DFT results

crystal; space group; case; theory; remark; result; measured
Mg3BiN; Pm-3m; O on N's site; r2SCAN with HSE06 band edges; -; "(+1/0) CTL above the VBM 1.26 eV; (+1/0) CTL below the CBM 0.00 eV"; -
Sr3BN3; P4/mmm; interstitial Sr, in the growth that favours it most; r2SCAN with HSE06 band edges; further charges may be stable; energy of defect formation with the Fermi level at the gap centre 3.83 eV; -
β-Mn2V2O7; C2/m; Mn migration by the vacancy mechanism, charge: 2, path: the easiest; r2SCAN+U on a learned potential's paths; -; migration energy ΔE_m 0.98 eV; -
Ni0.5Mg0.5MoO4; P2/c; random mixed crystal; hybrid DFT (HSE06); -; calculated bandgap 3.50 eV; -
AlGaN (Al fraction 0.75); P63mc; random mixed crystal; hybrid DFT (HSE06); -; "calculated band gap with SOC 4.89 eV; calculated bandgap bowing coefficient b 0.58 eV"; Al0.75Ga0.25N (alloy, P63mc): band gap = 5.2 eV (film, doped, 295 K, photoluminescence)
W5Si3; I4/mcm; isolated Mn solute atom; DFT (r2SCAN); "it replaces W; with a chemical potential of 0.0 eV for the replaced atom"; solution energy E_sol (elemental solute reference) -0.39 eV; -
trirutile LiFe2F6(1 1 0); P42nm; outermost layer 3 F, subsurface Li2Fe4F6; r2SCAN+U; -; surface formation energy 0.79 J/m^2; -
CuZn2GaS4; I-42m; (001) surface, ending in half a plane of Zn over 2 S; DFT (r2SCAN); -; surface formation energy 0.77 J/m^2; -
diamond cubic Si; -; complex of interstitial vanadium and substitutional gold; hybrid DFT (HSE06); -; "E_b (Fermi level at the valence band maximum, energy released on pairing) 0.78 eV; E_b (Fermi level in the middle of the gap, energy released on pairing) 1.58 eV; E_b (Fermi level at the conduction band minimum, energy released on pairing) 1.95 eV; E_b (neutral defects, energy released on pairing) 1.98 eV"; -
Ba2Sn; Pnma; N_Sn; r2SCAN with HSE06 band edges; -; "number of unpaired electrons in the +1 charge state 0.00; number of unpaired electrons in the 0 charge state 1"; -
MnGe2Br6; C2/m; -; r2SCAN+U+rVV10; -; "net moment μ_net of the free-standing layer 5 μB per formula unit; single-layer thickness (outermost atoms, center to center) 3.29 Å; single-layer strain on separation from the parent crystal 0.0 %; layer-to-layer distance in the crystal 6.30 Å; shortest interlayer contact distance d_min 3.83 Å"; -
Ti5C4N(0 1 1); Immm; outermost layer Ti, subsurface C, Ti, C, Ti, C, Ti and C; DFT (r2SCAN); -; work function 3.20 eV; -
AgCrP2S6(1 0 0); P2/c; outermost layer S, subsurface 2 S; r2SCAN+rVV10; -; calculated band gap at the surface 1.49 eV; -
Rb2WS4; Pnma; (001) surface, ending in Rb over 2 S, from the bulk band edges; hybrid DFT (HSE06); -; electron affinity χ 2.74 eV; -
Bi2AlSe2BrCl4(0 0 1); P-1; outermost layer half a plane of Cl, subsurface Al, 2 Cl, half a plane of Cl and Se, from the bulk band edges; r2SCAN+rVV10; -; ionization potential 7.73 eV; -
Li4La3Ge4; Immm; neutral La vacancy, site 4j at 0.5 0 0.37, La-rich; DFT (r2SCAN); -; unrelaxed formation energy E_f 4.80 eV; -
α-quartz SiO2; -; (Ga_Si–As_Si) defect complex; hybrid DFT (HSE06); -; "total magnetic moment in charge state +1 1 μ_B; total magnetic moment in charge state 0 0 μ_B; total magnetic moment in charge state -2 0 μ_B"; -
TaPtS5; Cmcm; -; r2SCAN+rVV10; -; calculated bandgap 0.00 eV; -
ScRu1.5Mn0.5; P63/mmc; random alloy; DFT (r2SCAN); -; "mixing enthalpy -69.0 meV per atom; regular-solution interaction parameter -0.552 eV per shared site; crystal density 7.69 g cm⁻³; unit-cell volume increase over the Vegard value -1.0 %"; -
YIn3S6; P21/m; Zr_Y; hybrid DFT (HSE06); further charges may be stable; "(+1/0) CTL above the VBM 1.98 eV; (+1/0) CTL below the CBM 0.00 eV"; -
YPd5As(0 0 1); P4/mmm; outermost layer half a plane of As, subsurface 2 Pd; DFT (r2SCAN); -; direction-averaged surface stress (tensile positive) 1.0 N/m; -
Cu2ZnGeSe4; I-4; (102) surface, ending in Cu2ZnGeSe4 over Cu2ZnGeSe4, from the bulk band edges; DFT (r2SCAN); -; ionization potential 5.30 eV; -
HfO2; Pca21; Hf vacancy; hybrid DFT (HSE06); "v_Hf(-4) may not be converged; v_Hf can rearrange into a lower defect"; "metastable (-3/-4) CTL above the VBM 1.85 eV; metastable (-3/-4) CTL below the CBM 4.23 eV"; -
ordered In0.125Ga0.875N; Cm; Si_Ga, 4b position, fractional coordinates 0.25, 0.25, 0.5, equilibrated with the material's decomposition products; r2SCAN with HSE06 band edges; -; energy of defect formation with the Fermi level at the gap centre -0.43 eV; -
SrVHTeO6(0 0 1); P21/c; outermost layer O, subsurface O and Sr, from the bulk band edges; DFT (r2SCAN); -; ionization potential 7.10 eV; -
Ba5SnTe6; C2/m; N on Te's site, site 4i at 0.26 0 0.74; r2SCAN+rVV10 with HSE06 band edges; further charges may be stable; "number of unpaired electrons in the +3 charge state 0.00; number of unpaired electrons in the 0 charge state 1; number of unpaired electrons in the -1 charge state 0.00"; -
LiN3; C2/m; interstitial H; r2SCAN with HSE06 band edges; -; "(+1/0) CTL above the VBM 2.08 eV; (+1/0) CTL below the CBM 2.93 eV; (0/-1) CTL above the VBM 3.03 eV; (0/-1) CTL below the CBM 1.99 eV"; -
RhBi2; P21/c; neutral V_Bi, 4e site (0.35, 0.64, 0.13), under Bi-rich conditions; DFT (r2SCAN); -; E_form 2.40 eV; -
kesterite-type Ag2ZnGeS4; -; Ge_Zn; r2SCAN with HSE06 band edges; further charges may be stable; emission FWHM at room temperature for electron capture in charge state +2 0.41 eV; -
CaAl2Si2-type BaMg2As2; -; Se_As, under the most favorable growth conditions for the defect; r2SCAN+rVV10 with HSE06 band edges; -; energy of defect formation with the Fermi level at the gap centre -0.11 eV; -
WMo2Se2S4(0001); P3m1; outermost layer Se, subsurface Mo, Se, S and W, from the bulk band edges; r2SCAN+rVV10; -; electron affinity χ 4.56 eV; -
GaO(0 0 1); P41212; outermost layer Ga, subsurface O, from the bulk band edges; hybrid DFT (HSE06); -; electron affinity χ 1.59 eV; -